Within r²SCAN, the (0001) surface plane of C40 TaSi2 is found to have a γ_surf of 2.5 J/m². Within r²SCAN, SnSi2N2 [Cmc21] is found to have an E_form of -0.7 eV per atom. The (011) surface plane of ScSbO4 [P2_12_12] was studied in r²SCAN, where its γ_surf equals 1.5 J/m². Within G0W0@r²SCAN, with spin-orbit coupling where it matters, averaged at 300 K, over all directions, 8H-SiC is found to have an average hole effective mass (G0W0) of 1.19 m_0. Measurements on SiC (phase not stated) find a hole mass of 1 m_e (mean value). Within r²SCAN, harmonic, ordered Na0.2Li0.8F [Immm] is found to have a min ω_opt(Γ) (r2SCAN, < 0 if imaginary) of -28 cm⁻¹, a highest zone-centre mode frequency from r²SCAN, neglecting LO–TO splitting of 623 cm⁻¹, a min. cell-doubling phonon freq. (r2SCAN, imaginary as negative) of -25 cm⁻¹, a wavenumber of the largest imaginary mode at the r²SCAN level (written as negative, 0 if absent) of -28 cm⁻¹ and an ω_max (r2SCAN) of 659 cm⁻¹. Within Boltzmann equation in r²SCAN+rVV10, Cu3TaTe4 [P-43m] (temperature: 300) is found to have a lattice thermal conductivity (κxx + κyy + κzz)/3 at 300 K (r2SCAN, BTE) of 5.05 W/mK, a lowest directional κL at 300 K (r2SCAN, phonon BTE) of 5.05 W/mK, a ratio of maximum to minimum directional lattice thermal conductivity at 300 K from the Boltzmann transport equation with the r2SCAN functional of 1.00, a ⟨Γ/ω⟩ (phonon BTE, r2SCAN, 300 K) of 1.03 % and a proportion of κL due to wave-like phonon tunnelling at 300 K (Boltzmann equation, r2SCAN) of 1.04 %. InGeSiP [Pmm2] was studied in r²SCAN+rVV10, where its modulus of rigidity equals 46 GPa and its Young's modulus of elasticity equals 114 GPa. Within HSEsol, Cs4NaSn8TeI3Cl16 [P1] is found to have a computed lowest direct bandgap of 2.96 eV and a theoretical density of 3.67 g/cm^3. ordered K0.5Na0.5LiMgSiS4 [P-4] was studied in HSE, where its computed bandgap equals 4.5 eV. Within r²SCAN+rVV10, Cs3Rb6Tl3Re12Te29Se [R3] is found to have an E_form of -0.5 eV per atom. Within r²SCAN+rVV10, Tl4MgTe7 [P-42_1m] is found to have a theoretical density of 7.57 g/cm^3, a ΔE vs. competing phases of 86 meV per atom, a cohesive energy Ec of 2.67 eV per atom and a DOS(EF) of 0.38 per eV per atom. Hf2Ni [I4/mcm] was studied in r²SCAN, where its mean atomic volume equals 18 A^3/atom. Experiment gives it a volume of 17.95 Å³/atom (diffraction). Ca4CrRhV2O12 [P-1] was studied in HSE06, on the structure from r²SCAN+U, of the electrons alone, at long wavelengths, where its refractive index n equals 2.614 and its optical birefringence equals 0.031. In2TeSe2 [I4_1md] was studied in r²SCAN+rVV10, where its E_form equals -0.6 eV per atom. LaBi3Sn3Se3S9 [R3c] was studied in r²SCAN, where its E_form equals -0.7 eV per atom. Li2Si2O5 [Imm2] was studied in HSE, where its computed lowest direct bandgap equals 6.42 eV. The (100) surface plane of anatase-type SnO2 was studied in r²SCAN, where its γ_surf equals 1.2 J/m². Within r²SCAN+rVV10, Cs2TlInAs2 [Ibam] is found to have a mean atomic volume of 35 A^3/atom. Within r²SCAN, SnP [R3m] is found to have a computed bandgap of 0.1 eV. Within r²SCAN, LiTbMgWN4 [Pc] (remark: 4f moments left out) is found to have a magnetic moment per atom of 0.0 μB/atom. Cs6K4Pd3Pt2C10 [P1] (temperature: 300) was studied in Boltzmann equation in r²SCAN, where its mean phonon thermal conductivity at 300 K calculated with the r2SCAN functional equals 2.36 W/mK, its lowest directional κL at 300 K (r2SCAN, phonon BTE) equals 0.52 W/mK, its ratio of maximum to minimum directional lattice thermal conductivity at 300 K from the Boltzmann transport equation with the r2SCAN functional equals 11.46, its ⟨Γ/ω⟩ (phonon BTE, r2SCAN, 300 K) equals 5.01 % and its proportion of κL due to wave-like phonon tunnelling at 300 K (Boltzmann equation, r2SCAN) equals 23.80 %. Ag4Au3Zn [P4/mmm] was studied in r²SCAN, where its vF (rms) equals 12.12 10⁵ m/s, its plasma frequency along the a axis equals 7.46 eV, its ωp,b equals 7.46 eV and its plasma energy along the c direction equals 7.63 eV. wurtzite BAs [P63mc] was studied in QSGW, where its computed bandgap equals 2.1 eV. In experiments on BAs (zincblende, F-43m), the band gap is 1.82 eV. In2W3O12 [Pm] was studied in r²SCAN, where its ion-clamped dielectric constant equals 2.55, its lowest optical phonon frequency at Γ equals 39 cm⁻¹ and its highest zone-centre phonon wavenumber with the longitudinal-optical (LO) correction equals 1049 cm⁻¹. Al16SiAs15 [I-43m] was studied in r²SCAN, where its mean atomic volume equals 23 A^3/atom. Within r²SCAN, Mg3(SeO4)2F2 [P2_1/c] is found to have an average electron effective mass of 0.59 m_0. The (01-12) surface plane of Ca4Zn2Te3 [P-3m1] was studied in r²SCAN+rVV10, where its γ_surf equals 0.6 J/m². TiGe2O6 [P-31m] (temperature: 300) was studied in Boltzmann equation in PET-MAD, on a structure that the potential relaxed and DFT didn't, where its off-diagonal share of the lattice thermal conductivity at 300 K in an MLIP-based BTE calculation equals 5.08 %, its four-phonon scattering rate normalized to the total rate for heat-carrying phonons at 300 K (BTE with MLP force constants) equals 3.5 %, its MFP below which phonons contribute 50% of κ_lat at 300 K (ML potential, BTE) equals 21.6 nm, its MLIP lattice thermal conductivity in the a direction at 300 K from the phonon BTE equals 11.87 W/mK, its lattice thermal conductivity κb at 300 K from BTE calculations with an ML potential equals 11.87 W/mK and its κL along c at 300 K (MLIP-BTE) equals 11.39 W/mK. LiScPt [F-43m] was studied in r²SCAN, where its modulus of rigidity equals 19 GPa and its Young's modulus of elasticity equals 53 GPa. Within HSE, WFeSi [F-43m] is found to have a computed lowest direct bandgap of 1.44 eV. ZnSc6S4 [Cmcm] was studied in r²SCAN, where its E_form equals -1.6 eV per atom. Within Meep, on r²SCAN+rVV10 with the gap of HSE06, stibioclaudetite (SbAsO3) [P21/c] is found to have an extinction ratio of the wire-grid polariser at a wavelength of 193 nm of 39.9 dB and an optical transmission through the wire-grid polarizer (WGP) at 193 nm of 26 %.